Formula  Space group  Case  lab value  Theory  Remark  Result
zinc-blende CdTe  F-43m  -  band gap = 1.5 eV (sphalerite, at Γ)  HSE06  -  calculated widest DOS gap near the Fermi level EF 1.685 eV; calculated energy gap between occupied and unoccupied states 1.685 eV
NiLa2GeO6  C2/m  -  -  HSE06  not the ground state  calculated widest DOS gap near the Fermi level EF 4.373 eV; calculated energy gap between occupied and unoccupied states 4.373 eV; maximum local spin moment 1.740 Bohr magnetons
Au3TlO6  C2/m  Pb incorporated on the Au sublattice (site 2 of 2), site fraction 1/9  -  RS-DDH  -  calculated widest DOS gap near the Fermi level EF 0.930 eV; calculated energy gap between occupied and unoccupied states 0.930 eV; total spin magnetic moment of the cell 1 Bohr magnetons; maximum local spin moment 0.210 Bohr magnetons
germanium carbide  P63/mmc  neutral He interstitial, 36-atom host supercell  -  GW (G0W0 from PBE)  -  calculated widest DOS gap near the Fermi level EF 0.226 eV; calculated energy gap between occupied and unoccupied states 0.226 eV
In2SeS  P2/m  P substituting for S, 1 in 8  -  HSE06+D3(BJ)  -  calculated widest DOS gap near the Fermi level EF 0.673 eV; calculated energy gap between occupied and unoccupied states 0.000 eV
SrPSe3  P21/c  Bi incorporated on the Se sublattice (site 2 of 3), site fraction 1/24  -  PBEsol  -  calculated widest DOS gap near the Fermi level EF 1.000 eV; calculated energy gap between occupied and unoccupied states 0.208 eV
Sn2Mg2PAs3  C2  Ga incorporated on the Sn sublattice, site fraction 1/8  -  r²SCAN  -  calculated widest DOS gap near the Fermi level EF 1.219 eV; calculated energy gap between occupied and unoccupied states 0.000 eV
GaSe  P-6m2  Ir substituting for Se (site 2 of 2), 6.25% Ir  undoped GaSe (P-6m2): band gap = 2.0 eV (300 K)  HSE06+D3(BJ)  -  calculated widest DOS gap near the Fermi level EF 1.161 eV; calculated energy gap between occupied and unoccupied states 0.000 eV